Simulation summary

We ran r2SCAN+rVV10 on HgBeCl4 (mercury beryllium chloride) (P42/m, No. 84) and found that its highest Γ-point phonon frequency without LO–TO splitting is 688 cm⁻¹, its position of the strongest Raman peak between 120 and 400 cm⁻¹ is 337 cm⁻¹, its scattering efficiency S of the strongest band at Raman shifts from 120 to 400 cm⁻¹ is 182.8 10⁻⁹ per cm and steradian, its Raman efficiency summed over all non-longitudinal modes between 120 and 400 cm⁻¹ is 340.8 10⁻⁹ per cm and steradian and its peak area of the strongest Raman mode in the 120–400 cm⁻¹ region normalized to the area of the entire spectrum is 19 %. We ran DFT-r2SCAN on RbBrO3 (rubidium bromate) (R3m, No. 160) and found that its highest Γ-point phonon frequency without LO–TO splitting is 800 cm⁻¹, its position of the strongest Raman peak between 120 and 400 cm⁻¹ is 157 cm⁻¹, its scattering efficiency S of the strongest band at Raman shifts from 120 to 400 cm⁻¹ is 79.5 10⁻⁹ per cm and steradian, its Raman efficiency summed over all non-longitudinal modes between 120 and 400 cm⁻¹ is 129.9 10⁻⁹ per cm and steradian and its peak area of the strongest Raman mode in the 120–400 cm⁻¹ region normalized to the area of the entire spectrum is 11 %. When SrAg2Ge2 (strontium silver germanide) (I4/mmm, No. 139) is calculated with DFT-r2SCAN, the highest Γ-point phonon frequency without LO–TO splitting is 225 cm⁻¹, the frequency of the lowest-lying optical mode is 58 cm⁻¹ and the frequency ω for in-phase motion of strontium and its periodic copies is 106 cm⁻¹. We ran DFT-r2SCAN on ordered Zr0.25Ti0.75H (Cmmm, No. 65) and found that its highest Γ-point phonon frequency without LO–TO splitting is 1405 cm⁻¹, its frequency of the lowest-lying optical mode is 156 cm⁻¹ and its frequency ω for in-phase motion of hydrogen and its periodic copies is 1296 cm⁻¹. We ran DFT-r2SCAN on CaB6 (calcium boride) (Pm-3m, No. 221) and found that its highest Γ-point phonon frequency without LO–TO splitting is 1283 cm⁻¹, its frequency of the lowest-lying optical mode is 133 cm⁻¹ and its phonon ω_rms is 707 cm⁻¹. Experiment gives CaB6 (Pm-3m) a highest zone-centre phonon of 1279 cm⁻¹ (powder, Raman at ambient pressure). When scheelite-type CaMoO4 (I41/a) is calculated with r2SCAN+rVV10, the highest Γ-point phonon frequency without LO–TO splitting is 897 cm⁻¹, the position of the strongest Raman peak between 120 and 400 cm⁻¹ is 326 cm⁻¹, the scattering efficiency S of the strongest band at Raman shifts from 120 to 400 cm⁻¹ is 193.9 10⁻⁹ per cm and steradian, the Raman efficiency summed over all non-longitudinal modes between 120 and 400 cm⁻¹ is 468.8 10⁻⁹ per cm and steradian and the peak area of the strongest Raman mode in the 120–400 cm⁻¹ region normalized to the area of the entire spectrum is 15 %. Measurements on it find a highest zone-centre phonon of 877 cm⁻¹ (Raman spectroscopy). We ran DFT-r2SCAN on Ti(SeO3)2 (P21/c) and found that its highest Γ-point phonon frequency without LO–TO splitting is 916 cm⁻¹, its scattering efficiency S of the strongest band at Raman shifts from 120 to 400 cm⁻¹ is 92.9 10⁻⁹ per cm and steradian, its Raman efficiency summed over all non-longitudinal modes between 120 and 400 cm⁻¹ is 513.2 10⁻⁹ per cm and steradian and its peak area of the strongest Raman mode in the 120–400 cm⁻¹ region normalized to the area of the entire spectrum is 5 %. We ran DFT-r2SCAN on Li2OsSi (lithium osmium silicide) (P4/nmm, No. 129) and found that its highest Γ-point phonon frequency without LO–TO splitting is 473 cm⁻¹, its frequency of the lowest-lying optical mode is 94 cm⁻¹ and its phonon ω_rms is 319 cm⁻¹. We ran DFT-r2SCAN on BaOI (R-3m, No. 166) and found that its highest Γ-point phonon frequency without LO–TO splitting is 445 cm⁻¹, its position of the strongest Raman peak between 120 and 400 cm⁻¹ is 244 cm⁻¹, its scattering efficiency S of the strongest band at Raman shifts from 120 to 400 cm⁻¹ is 302.4 10⁻⁹ per cm and steradian, its Raman efficiency summed over all non-longitudinal modes between 120 and 400 cm⁻¹ is 302.4 10⁻⁹ per cm and steradian and its peak area of the strongest Raman mode in the 120–400 cm⁻¹ region normalized to the area of the entire spectrum is 48 %. When CsSb (cesium monoantimonide) (P212121, No. 19) is calculated with r2SCAN+rVV10, the highest Γ-point phonon frequency without LO–TO splitting is 153 cm⁻¹. When RbPb2Cl5 (I4/mcm) is calculated with r2SCAN+rVV10, the highest Γ-point phonon frequency without LO–TO splitting is 220 cm⁻¹, the position of the strongest Raman peak between 120 and 400 cm⁻¹ is 207 cm⁻¹, the scattering efficiency S of the strongest band at Raman shifts from 120 to 400 cm⁻¹ is 366.8 10⁻⁹ per cm and steradian, the Raman efficiency summed over all non-longitudinal modes between 120 and 400 cm⁻¹ is 534.9 10⁻⁹ per cm and steradian and the peak area of the strongest Raman mode in the 120–400 cm⁻¹ region normalized to the area of the entire spectrum is 41 %. When Li3Pb (Fm-3m) is calculated with DFT-r2SCAN, the highest Γ-point phonon frequency without LO–TO splitting is 341 cm⁻¹, the frequency of the lowest-lying optical mode is 197 cm⁻¹ and the phonon ω_rms is 249 cm⁻¹. We ran DFT-r2SCAN on Pd3CdH (palladium cadmium hydride) (Pm-3m, No. 221) and found that its highest Γ-point phonon frequency without LO–TO splitting is 340 cm⁻¹, its frequency of the lowest-lying optical mode is 124 cm⁻¹ and its hydrogen vibration frequency with the remaining atoms frozen is 333 cm⁻¹. When BaAuPb2Bi intermetallic (I4mm, No. 107) is calculated with DFT-r2SCAN, the highest Γ-point phonon frequency without LO–TO splitting is 113 cm⁻¹, the frequency of the lowest-lying optical mode is 16 cm⁻¹ and the frequency ω for in-phase motion of barium and its periodic copies is 57 cm⁻¹. We ran DFT-r2SCAN on dolomite-type barium titanium borate and found that its highest Γ-point phonon frequency without LO–TO splitting is 1233 cm⁻¹, its position of the strongest Raman peak between 120 and 400 cm⁻¹ is 377 cm⁻¹, its scattering efficiency S of the strongest band at Raman shifts from 120 to 400 cm⁻¹ is 199.8 10⁻⁹ per cm and steradian, its Raman efficiency summed over all non-longitudinal modes between 120 and 400 cm⁻¹ is 390.7 10⁻⁹ per cm and steradian and its peak area of the strongest Raman mode in the 120–400 cm⁻¹ region normalized to the area of the entire spectrum is 27 %. We ran r2SCAN+rVV10 on KAu2Bi intermetallic (Cmcm, No. 63) and found that its highest Γ-point phonon frequency without LO–TO splitting is 154 cm⁻¹, its frequency of the lowest-lying optical mode is 3 cm⁻¹ and its frequency ω for in-phase motion of potassium and its periodic copies is 101 cm⁻¹.